Simulation summary

Q: What does GGA-PBEsol give for Sc2Pr2CaO7 (space group No. 139) (at the lattice parameters of SrPr2Sc2O7)?
A: The computed bandgap is 0.00 eV.

Task: estimate the AK13 result for AsSeI (space group No. 2) (at the lattice parameters of AsSI).
Answer: average electron effective mass 0.50 m0

Task: estimate the HSE result for vanadium (space group No. 229) (ε_[111] = +0.75%, uniaxial).
Answer: computed bandgap 0.00 eV
As measured, unstrained V (Im-3m) has a band gap of 0 eV (a metal, no gap).

Task: estimate the MGGAC result for VNi3 (space group P63/mmc) (on the lattice of NbNi3).
Answer: mean density of states in a window of roughly ±0.2 eV centred on EF 0.845 states/eV per atom

Q: What does GGA-PBEsol give for Y2TeS (space group P63/mmc)?
A: The bulk modulus K is 84 GPa.

Q: What does PET-OMat-S (machine-learned potential) give for CdTi2C (space group R-3m)?
A: The mean atomic volume is 15.2 A^3/atom.

Q: What does r²SCAN give for Pt3In2 (space group P63/mmc) (-1% uniaxial strain along [1-100])?
A: The a-axis length is 5.581 Å, the lattice parameter c is 13.89 Å, the crystal density is 14.35 g/cm³, the ⟨dNN⟩ is 2.747 Å, the minimum distance from In to its nearest neighbors is 2.734 Å and the longest In bond length in the first coordination shell is 2.901 Å.
As measured, unstrained Pt3In2 (hexagonal Pt3Tl2 type, P63/mmc) has a = 5.576, c = 13.692 Å (300 K, x-ray powder diffraction).

Q: What does LDA give for InAg3Se2 (space group No. 155)?
A: The ΔHf is -0.01 eV atom⁻¹.

Task: estimate the HISS result for Cu5Ni (space group No. 65) (at a pressure of 10 GPa).
Answer: computed bandgap 0.00 eV

Task: estimate the mBEEF result for BaGe3O4 (space group No. 190) ((10-10)-plane biaxial strain: +2.4%, cell clamped out of plane).
Answer: computed Eg (direct) 2.817 eV

Q: What does AM05 give for SnTi4SiC2 (space group No. 187)?
A: The computed bandgap is 0.00 eV.

Task: estimate the HSE result for Zn2HgMgTe4 (space group No. 39).
Answer: computed bandgap 1.65 eV

Q: What does r2SCAN+rVV10 give for Co7Ta2 (space group No. 12) (at the lattice parameters of Hf2Co7)?
A: The magnetization M is 1.13 μB/atom.

Task: estimate the PBEsol+DMFT result for Cs2KCoC6N6 (space group Fm-3m).
Answer: largest long-lived d-shell local moment in the paramagnetic state 0.000 μ_B and largest instantaneous d-electron local moment 1.256 μ_B

Task: estimate the GGA-PBEsol result for V2CuLaO7Cl (space group No. 123) (at the lattice parameters of LaCuTa2O7Cl).
Answer: magnetization M 0.08 μB/atom

Q: What does LDA give for 2H-tantalum diselenide (ε_[1-100] = +2.4%, uniaxial)?
A: The mean density of states in a window of roughly ±0.2 eV centred on EF is 0.846 states/eV per atom.